DFT-PBEsol run on HfN (Immm) finished: density of states within about 0.4 eV of the Fermi energy = 0.295 states/eV per atom, intraband plasma frequency ωp (isotropic average) = 9.383 eV, bulk resistivity × MFP, directional mean = 6.441 10⁻¹⁶ Ω m²; vs measured: HfN (Fm-3m): plasma energy = 7.3 eV (film, 295 K, Drude-Lorentz fit to published optical spectra)
DFT-PBE run on NiCoGe2 (No. 26), Co-site Li, doped with 12.5% lithium finished: density of states within about 0.4 eV of the Fermi energy = 0.362 states/eV per atom
rev-vdW-DF2 run on Mo3PtSe8 (No. 25), neutral vacancy on the Se sublattice (site 1 of 4), supercell size: 24 atoms finished: density of states within about 0.4 eV of the Fermi energy = 0.292 states/eV per atom
DFT (LDA) run on Fe3Y (No. 166), Fe-site Co (site 1 of 3), doped with 3.7% cobalt finished: density of states within about 0.4 eV of the Fermi energy = 1.000 states/eV per atom, spin polarization near EF = -17.89 %, total spin magnetic moment of the cell = 49.65 μ_B, largest atomic spin magnetic moment = 2.271 μ_B
DFT-PBEsol run on mercury (No. 191) (remark: doubtful) finished: density of states within about 0.4 eV of the Fermi energy = 0.266 states/eV per atom
DFT-PBEsol run on Ni3Mg3As4 (No. 160), Mg-site Li, substitution level 1/9 finished: density of states within about 0.4 eV of the Fermi energy = 0.420 states/eV per atom
WC run on Al2Ru4NbTi (No. 123) finished: density of states within about 0.4 eV of the Fermi energy = 0.632 states/eV per atom
DFT-PBE run on TaMoN2 (P-3m1), Sn substituting for Mo (site 1 of 2), 1 in 8 finished: density of states within about 0.4 eV of the Fermi energy = 0.413 states/eV per atom